Computed values

monoclinic Pd₃Co₇ in C2/m, monoclinic by optPBE-vdW → net spin moment 1.30 μB per atom
trigonal TiMnTe₄ in P3̄m1, trigonal, under biaxial strain of +3% in the (0001) plane by BEEF-vdW → net spin moment 0.51 μB per atom
triclinic C₁₀H₁₀O₄S₂ in P1̄, triclinic by r²SCAN+D3(BJ) → V/N 9.7 A^3/atom; vs experiment: volume = 10.29 Å³/atom (296 K, diffraction)
rhombohedral Co₄NiCu₃ in R3̄m, rhombohedral, under biaxial strain of +0.5% in the (101̄0) plane by GGA-PBEsol → net spin moment 0.86 μB per atom
TiAl3N4 in Pm-3m by WC → density of states N(E) averaged over approximately E_F ± 0.2 eV 0.170 states/eV per atom
tetragonal AgNi in P4/mmm, tetragonal by EAM (force field) → K_0 127 GPa
Co2AgCu in Pmma by HSE → calculated bandgap 0.00 eV
trigonal ScInPbCl₆ in P312, trigonal by WC → frequency of the lowest Γ-point optical mode (negative values denote imaginary frequencies) -33.17 cm⁻¹
Mg2CdHg3O6 in C2/m by HSE (remark: doubtful: it includes the strain energy of another functional's geometry) → formation energy per atom -1.24 eV atom⁻¹
orthorhombic Ta₃Nb₂C₅ in Immm, orthorhombic, under biaxial strain of +2.25% in the (010) plane by PET-OMat-S (machine-learned potential) → ΔE vs. the undeformed cell 23.07 meV/atom, mean in-plane stress σ_∥ (positive = tensile) 13.81 GPa
trigonal ZnHg₅S₂Te₄ in P3m1, trigonal by PET-OMat-S (machine-learned potential) → formation energy per atom -0.17 eV atom⁻¹
rhombohedral MgCd₅ZnTe₇ in R3m, rhombohedral, +2% axial strain in the [112̄0] direction by DFT-LDA → calculated E_g^dir 0.592 eV
Cu2ZnIn2Se5 in Cm by r²SCAN → V/N 24.2 A^3/atom
tetragonal WCoNi₂Al₄ in P4/mmm, tetragonal by HSE (remark: doubtful: it includes the strain energy of another functional's geometry) → formation energy per atom -0.39 eV atom⁻¹
CTe2 in Pbcn, -0.8% biaxial strain in the (001) plane by r²SCAN+D3(BJ) → V/N 34.6 A^3/atom
tetragonal NaAgGaBO₄ in I4̄, tetragonal by SevenNet-l3i5 (machine-learned potential) → V/N 11.4 A^3/atom
K2NiF4-type calcium orthogermanate, under biaxial strain of +1.5% in the (100) plane by HSE → c-axis lattice parameter 11.90 Å, crystallographic density D_x 4.318 g/cc, mean nearest-neighbour distance 2.003 Å, shortest Ca–X distance (X in the first shell) 2.312 Å, longest Ca bond length in the first coordination shell 2.653 Å, out-of-plane strain ε_⊥ for the (100) orientation -0.928 %; vs experiment: unstrained Ca2GeO4 (K2NiF4 type, I4/mmm): a = 3.7, c = 11.88 Å (298 K, X-ray powder diffraction), density = 4.42 g/cm³ (298 K, X-ray density, X-ray powder diffraction)
double perovskite LiLa₂TaO₆, shear strain of +2.4% between the [100] and [010] directions by r²SCAN → ΔE vs. the undeformed cell 1.127 meV/atom, shear stress τ 1.164 GPa
hexagonal TiSiC₂ in P6₃mc, hexagonal, +1.5% axial strain in the [112̄0] direction by GGA-PBEsol → harmonic mean of the directional hole effective masses 1.513 m₀
BaSeBr in Immm by MS1 → V/N 37.9 A^3/atom
tetragonal IrCoAl₂ in P4/mmm, tetragonal by GGA-PBEsol → density of states N(E) averaged over approximately E_F ± 0.2 eV 0.336 states/eV per atom, Fermi velocity averaged over the Fermi surface 3.701 10⁵ m/s, spin polarization near the Fermi level 10.66 %, maximum local spin moment 0.201 Bohr magnetons
Ga3BP2Sb2 in Cm by SevenNet-l3i5 (machine-learned potential) → Voigt–Reuss–Hill shear modulus 28.12 GPa, Young's modulus (Voigt–Reuss–Hill average) 73.68 GPa, c11 106.8 GPa, c12 44.95 GPa, c13 39.71 GPa, c33 119.4 GPa
Zn2Cd6S7Se in P3m1 by SevenNet-0 (machine-learned potential) (remark: without LO-TO splitting) → highest phonon wavenumber at q = 0 (without LO–TO splitting) 292 cm⁻¹
tetragonal LuSbO₄ in I4₁/amd, tetragonal, keeping the LuVO₄ lattice by r²SCAN → Voigt–Reuss–Hill shear modulus 49.73 GPa, Young's modulus (Voigt–Reuss–Hill average) 138.9 GPa, c11 352.4 GPa, c12 106.7 GPa, c13 171.0 GPa, c33 454.4 GPa
orthorhombic MgCd₃Ga₅ in Fmm2, orthorhombic, shear strain of +2.4% between the [100] and [001] directions by r²SCAN → mean nearest-neighbour distance 2.921 Å, shortest Mg–X distance (X in the first shell) 2.937 Å, longest Mg bond length in the first coordination shell 3.071 Å
orthorhombic Mg₆Pd₂AlGa in Pmm2, orthorhombic, -1% axial strain in the [010] direction by HSE12s → calculated bandgap 0.00 eV
digallium tritelluride, freestanding sheet by r²SCAN → valence band maximum below the vacuum level 4.80 eV
monoclinic Sr₂AgMg in P2₁/m, monoclinic by GGA-PBEsol → formation energy per atom -0.14 eV atom⁻¹
hexagonal Co₆NbSi₄ in P6̄m2, hexagonal by GGA-PBEsol → V/N 11.4 A^3/atom
orthorhombic zirconium tritelluride in Cmcm, orthorhombic, pressure: 4.5 GPa by HSE06+D3(BJ) → density of states N(E) averaged over approximately E_F ± 0.2 eV 0.203 states/eV per atom
orthorhombic Sn₂Si₄C₅Ge in Pmm2, orthorhombic, pressure: 15 GPa by r²SCAN → density of states N(E) averaged over approximately E_F ± 0.4 eV 0.079 states/eV per atom
hexagonal FeIrAs in P6̄2m, hexagonal, keeping the FeCoAs lattice by TM → net spin moment 0.69 μB per atom